{"compound": "Zr4AlPb", "space_group": "P-6m2", "method": "SevenNet-0 (machine-learned potential)", "formation energy from the elements [eV atom⁻¹]": -0.25}
{"compound": "orthorhombic tridymite (SiO2)", "space_group": "C2221", "method": "PBE+D3", "remark": "doubtful: it includes the strain energy of another functional's geometry", "formation energy from the elements [eV atom⁻¹]": -2.59, "experimental value": "SiO2 (P3121): formation enthalpy = -910.9 kJ/mol (298 K, Kubaschewski thermochemical tables)"}
{"compound": "BiSb5Te9", "space_group": "Cm", "system": "freestanding sheet, layer number N = 1", "method": "vdW-DF-cx", "remark": "doubtful: it includes the strain energy of another functional's geometry", "formation energy from the elements [eV atom⁻¹]": -0.07}
{"compound": "ordered Hf0.75Zr0.25N", "space_group": "Pmmm", "method": "MACE-MPA-0 (machine-learned potential)", "formation energy from the elements [eV atom⁻¹]": -1.80}